{"formula": "VFe", "sg": "Pm-3m", "xc": "AM05", "volume [Å³/atom]": 11.4, "experiment": "volume 12.32 Å³/atom (diffraction)"}
{"formula": "ScB₅N₆", "sg": "No. 187", "xc": "r2SCAN+D3(BJ)", "volume [Å³/atom]": 10.2}
{"formula": "face-centered cubic Ni", "xc": "PBE", "volume [Å³/atom]": 10.9, "experiment": "volume 10.94 Å³/atom (293 K, diffraction)"}
{"formula": "GaB5N3P3", "sg": "P-6m2", "case": "at 0.5 GPa", "xc": "rev-vdW-DF2", "volume [Å³/atom]": 13.0}
{"formula": "HfTa₂C₃", "sg": "No. 164", "xc": "r2SCAN", "volume [Å³/atom]": 11.5}
{"formula": "Hf₂Ti₂CN₃", "sg": "No. 166", "xc": "r2SCAN", "volume [Å³/atom]": 10.8}
{"formula": "Sr₂SnTiO₆", "sg": "No. 225", "xc": "PBEsol", "volume [Å³/atom]": 12.6}
{"formula": "TaTiN₂", "sg": "No. 174", "xc": "PET-OMat-S (machine-learned potential)", "volume [Å³/atom]": 11.1}